Simulation summary

Formula  Space group  Method  Remark  Formation energy [eV/atom]  experiment
Pb7O4(BO3)Br3  C2/c  r²SCAN+D3  -  -1.47  -
zircon TbVO4  -  LDA  -  -3.35  -
antifluorite Li2O  -  r2SCAN  -  -1.98  formation enthalpy -142.4 kcal/mol (fluorite type, 298 K)
MnV2O4  Fd-3m  r2SCAN  -  -2.48  -
olivine LiMgPO4  -  revPBE  -  -2.40  -
monoclinic ZnWO4  -  PBE+U  -  -2.05  formation enthalpy -294.6 kcal/mol (sanmartinite, 298 K)
La3CuO2S3  Pnma  optB88-vdW  -  -2.62  -
bismuthinite (Bi2S3)  -  revPBE+D3  -  -0.49  formation enthalpy -143.1 kJ/mol (bismuthinite)
Co2Si  #62  PET-OMATPES (a learned potential that was trained on r²SCAN), at its own relaxed structure and not DFT's  -  -0.34  formation enthalpy -27.6 kcal/mol (298 K, listed as formation energy)
ErAu2  #139  PBE+D3  -  -0.89  -
SrFe2As2  #139  MS2  -  -0.56  -
YAu3  #59  PET-OMat (a learned potential that was trained on PBE), at its own relaxed structure and not DFT's  -  -0.74  -
Nb2CAs MAX phase  -  HSE06+D3  -  -0.86  -
A15 V3Sn  -  optB86b-vdW  -  -0.08  formation enthalpy -66.9 kJ/mol, or -0.173 eV/atom (cubic, 298 K)
KPb2Cl5  #14  HSE06+D3  it relaxed far from the starting structure  -1.58  -
GaV4S8  #216  MS2  -  -1.06  -
pyrite FeS2  -  B3LYP  -  -0.39  formation enthalpy -178.2 kJ/mol (pyrite, 298 K)
InBr3  #12  PBE  -  -0.84  formation enthalpy -97.2 kcal/mol (298 K)
Zn3In2S6  #156  vdW-DF2  -  -0.71  -
RbPb2Cl5  #14  HSE06, corrected for spin-orbit coupling  -  -1.39  -
spinel Sn3N4  #227  revPBE  -  0.40  -
calcite (CaCO3)  -  vdW-DF2  -  -2.47  formation enthalpy -288.4 kcal/mol, or -2.501 eV/atom (298 K, from sum of reaction enthalpies)
MnPt  P4/mmm  PBE+D3  -  -0.45  -
W18O49  #10  PBE+U  -  -2.22  formation enthalpy -13800 kJ/mol (monoclinic)
LuCo3B2  #191  BLYP  -  -0.46  -
PdH  #225  SCAN  -  -0.07  -
helvite (Be3Mn4Si3O12S)  -  RPBE  -  -2.16  -
TiCl4  #14  r²SCAN+D4  -  -1.89  -
Ni2TiAl  #225  PBE0  -  -0.64  -
orthorhombic PdS2  Pbca  PBE+D3  -  -0.30  formation enthalpy -78.21 kJ/mol (298 K, experimental value quoted from the compilation of Kubaschewski et al.)
chalcopyrite CdGeAs2  -  BEEF-vdW  -  -0.09  formation enthalpy -64.8 kJ/mol
CsCl-type TiRu  -  BEEF-vdW  -  -0.76  formation enthalpy -154 kJ/mol (calorimetry)